DFT results

Compound	Symmetry	Case	Functional	Calculated largest energy gap near the Fermi level [eV]	Calculated energy gap between occupied and unoccupied states [eV]	lab value
ZnCd₄MgSe₆	Pm, no. 6	Te_Se defect (site 2 of 6), site fraction 1/12	HSE06@PBE	1.640	1.640	-
ordered W₀.₅Mo₀.₅O₃	P4mm, no. 99	-	HSE06@PBE	1.805	1.805	-
moissanite-6H (carborundum)	-	-	PBE0@PBE	3.584	3.584	band gap = 2.86 eV (6H, 298 K, indirect)
ordered In₁.₅Ga₀.₅O₃	R3, no. 146	neutral In_Ga defect, 40-atom supercell	HSE06@PBE	2.941	2.941	-
Zn₄Cd₂Se₃Te₃	P3m1, no. 156	neutral V_Te defect (site 1 of 3), 36-atom supercell	HSE06@PBE	1.225	1.225	-
Mg5ZnO6	C2/m	F substituting for O (next to 4 Mg and 2 Zn), 1 in 12	r²SCAN	3.421	0.000	-
Si₆GeC₅	P31m, no. 157	neutral Si_C defect (site 1 of 2), 36-atom supercell	HSE06@PBE	1.550	1.550	-
antifluorite dipotassium monosulfide	-	Cl_S defect, site fraction 1/8	r²SCAN	2.393	0.000	-
In3Al2P5	Cm	neutral O interstitial, 30-atom cell	PBE+D3	1.181	1.181	In3Al2P5 (alloy, P63mc): band gap = 2.23 eV (nanostructure, 300 K, photoluminescence)
ordered Sn₀.₅Si₀.₅O₂	I4₁/amd, no. 141	neutral Si_Sn defect, 36-atom supercell	LDA	1.992	1.992	-
aluminum monophosphide (AlP)	Imm2, no. 44	As_P defect, -1% biaxial strain in the (110) plane, 1/16 doping	PBEsol+D3	1.205	1.205	undoped AlP (phase not stated): band gap = 2.45 eV (approximate)
ordered Mg₀.₂₅Zn₀.₇₅S	P3m1, no. 156	neutral V_S defect (site 1 of 4), biaxial ε∥ = +1% on (0001), 32 atoms/cell	HSE06@PBE	2.341	2.341	Mg0.25Zn0.75S (alloy, P63mc): band gap = 3.95 eV (film, 300 K, optical transmission)